Calculated properties

crystal; symmetry; case; functional; remark; result; measured
Na2PbSn(SO4)3; P213; -; r2SCAN; -; B0 36 GPa; -
trigonal Cs2TeO3; P-3; nonmagnetic calculation; r2SCAN; -; E_f -1.6 eV per atom; -
rhombohedral ZrUN2; R-3m; -; PBEsol; -; magnetic moment per atom 0.0 Bohr magnetons per atom; -
monoclinic B2Se3; Cc; -; r2SCAN; -; "mass density 5.01 g cm⁻³; energy above the convex hull of competing phases 96 meV per atom; atomization energy per atom 4.11 eV per atom"; -
orthorhombic WNbB(151); Cmcm; -; r2SCAN; -; surface energy γ 3.5 J/m^2; -
P2O3; P21; -; r2SCAN+rVV10; -; E_f -1.8 eV per atom; P4O6 (P21/m): formation enthalpy -1640.1 kJ/mol, or -1.6998 eV/atom (298 K)
W4Co15; P63/m; interstitial H; r2SCAN; -; "binding energy of a single interstitial H atom -0.08 eV; change in cell volume induced by one extra hydrogen atom 1.3 Å3; M_tot(host cell + one H atom) − M_tot(host cell) 0.03 μ_B; total moment difference M_tot(host) − M_tot(host + one H atom) -0.03 μ_B"; -
orthorhombic MoO3; P2_12_12; -; r2SCAN; -; cell volume per atom 14 Å³ per atom; MoO3 (Pnma): volume 12.69 Å³/atom (diffraction)
monoclinic AcI3; P2_1/m; -; r2SCAN+rVV10; -; B0 17 GPa; -
tetragonal Zn3SiAs2S2; P-4m2; -; r2SCAN; -; cell volume per atom 21 Å³ per atom; -
orthorhombic GaCu2Ca2(211); Immm; -; PBEsol; -; work function 3.3 eV; -
AgTa3V2O13; P1; -; r2SCAN+rVV10; with most of the surface rearranged; Wulff area ratio A_{hkl}/A_total for the dominant form 26 %; -
tetragonal Bi2Na4S(101); I4/mmm; -; r2SCAN; -; r²SCAN adsorption energy E_ads of molecularly adsorbed CO2 -0.77 eV; -
orthorhombic RuGaCoCsO6; C222_1; -; HSE06; -; calculated band-gap energy 2.5 eV; -
Cs2Bi6O3S6Cl2; C2/m; -; r2SCAN; -; calculated band-gap energy 0.9 eV; -
hexagonal W3TaAgS8; P6_3/mmc; -; r2SCAN; -; calculated band-gap energy 0.8 eV; -
cubic Al3Na3Sb4; I-43d; -; HSE06; -; calculated minimum direct energy gap 1.17 eV; -
rhombohedral Th2AcCsTe4; R-3m; -; r2SCAN; -; E_f -1.4 eV per atom; -
triclinic Mo2W8V2O35; P-1; -; r2SCAN+rVV10; -; "mass density 6.04 g cm⁻³; energy above the convex hull of competing phases 22 meV per atom; atomization energy per atom 6.31 eV per atom"; -
triclinic Ir8PdBa7F48; P1; -; r2SCAN; -; E_f -2.6 eV per atom; -
Zr4GaSn3Po4; P-42m; -; r2SCAN; -; magnetic moment per atom 0.0 Bohr magnetons per atom; -
monoclinic ReNb35N18(100); Cm; -; r2SCAN; -; surface energy γ 3.1 J/m^2; -
trigonal CdSb2O6; P-31m; -; r2SCAN; -; "mass density 6.49 g cm⁻³; energy above the convex hull of competing phases -47 meV per atom; atomization energy per atom 4.12 eV per atom"; -
tetragonal Pd3La2SrS4; I-42d; -; r2SCAN; -; "mass density 6.40 g cm⁻³; energy above the convex hull of competing phases 273 meV per atom; atomization energy per atom 4.85 eV per atom"; -